## Al3 P2 Sb1 (No. 156)
DFT (PBEsol) results
V/N: 23.2 Å³/atom

## Al4SeS3 (Pm)
DFT (PBEsol) results
V/N: 23.5 Å³/atom

## Al1 As1 P1 Tl1 (No. 156)
GW (G₀W₀@PBE) results
calculated smallest direct gap: 0.625 eV

## Bi1 Sb1 Te3, free-standing 2D crystal
WC results
wavenumber of the lowest-lying optical phonon at the Brillouin zone centre (negative if imaginary): 43.03 cm⁻¹

## Os1 S6 Sr2 Ti1 (No. 87)
MACE-MPA-0 (machine-learned potential) results
V/N: 21.0 Å³/atom

## SnGeSi2O8 (Cmmm), -1.6% biaxial strain in the (001) plane
DFT (PBE) results
longest Sn bond length in the first coordination shell: 2.029 angstrom
(001) out-of-plane strain: 1.037 %

## alpha-TiNBr (Pmmn), -0.75% biaxial strain in the (001) plane
DFT-LDA results
wavenumber of the lowest-lying optical phonon at the Brillouin zone centre (negative if imaginary): 75.51 cm⁻¹

## diamond cubic Si
DFT (r2SCAN) results
V/N: 20.1 Å³/atom
expt.: volume = 20.02 Å³/atom (diffraction)